a TiCoCuAl(110) slab (Pmm2) (thickness t = 8.7 Å) was studied in r2SCAN meta-GGA, where its work function equals 4.45 eV.

Within DFT (PBE), a ZrTi2O(100) slab (Cmmm) (thickness t = 7.0 Å) is found to have a work function of 3.82 eV.

Within mBJ, a neutral titanium-site vacancy (V_Ti) in Ba2ZrTiO6 (Fm-3m) (supercell of 40 atoms) (remark: doubtful: the moment doesn't fit the electron count, so bands are partly filled on this k-mesh) is found to have a net spin moment of the cell of 3.332 μB and a largest spin moment on one atom of 0.508 μB.

Within DFT (PBEsol), a cubic CsO4Cl(001) slab (thickness t = 16.2 Å) is found to have a surface energy of 0.09 J/m².

Substitutional silver on the cadmium site (Ag_Cd) in chalcopyrite cadmium silicon arsenide (on 1 of 8 sublattice sites) was studied in r2SCAN meta-GGA, where its computed widest gap near the Fermi level equals 1.036 eV and its computed gap between filled and empty levels equals 0.000 eV. Measurements on undoped CdSiAs2 (I-42d) find a band gap of 1.6 eV.

2H-MoSe2 (P63/mmc) (under +3.6% of biaxial strain in the (0001) plane) was studied in rev-vdW-DF2, where its computed widest gap near the Fermi level equals 0.650 eV and its computed gap between filled and empty levels equals 0.650 eV. In the lab, unstrained MoSe2 (2H, P63/mmc) shows a band gap of 1.1 eV (indirect, bulk).

The (11-20) surface of PbSb2O6-type CaSb2O6 (P-31m) (10.6 Å film) was studied in MACE-MPA-0 (machine-learned potential), where its surface energy equals 1.26 J/m².

ilmenite-type ZnSnO3 (R-3) was studied in DFT (PBEsol), where its volume equals 11.7 Å³ per atom.

an In3PAsSb(100) slab (Imm2) (thickness t = 6.5 Å) was studied in revPBE+D3(BJ), where its computed band gap equals 0.27 eV.

Within r2SCAN meta-GGA, Ge3Si5 (Amm2) is found to have an elastic Debye temperature of 510.1 K.

Within DFT (PBEsol), the (010) surface of Cu2InAlO4 (C2/m) (4.6 Å film) is found to have an ionization potential of 4.71 eV.

A (0001) slab of corundum (alumina) (thickness t = 4.4 Å) was studied in r2SCAN+D4, where its electron affinity equals 1.79 eV. Experiment gives Al2O3 (phase not stated) an electron affinity of 1.92 eV.

A sheet of ZrMo2O8 (P-3m1) (3 layers) was studied in PBE0@PBE, where its electron affinity equals 4.73 eV.

Within rVV10, RhCuAl2 (P4/mmm) is found to have a density of states within about 0.2 eV of the Fermi level of 0.298 states/eV per atom and a mean Fermi velocity of 7.113 10⁵ m/s.

Within r2SCAN+SOC, the neutral germanium self-interstitial (Ge_i) in SnSi4C2Ge3 (Cm) (30-atom supercell, referenced to the pure elements) (remark: doubtful: it includes the strain energy of another functional's geometry) is found to have a formation energy of 2.40 eV.

Within PET-OMat-S (machine-learned potential), a GaAl2P3(010) slab (Imm2) (thickness t = 11.6 Å) is found to have a surface energy of 0.92 J/m².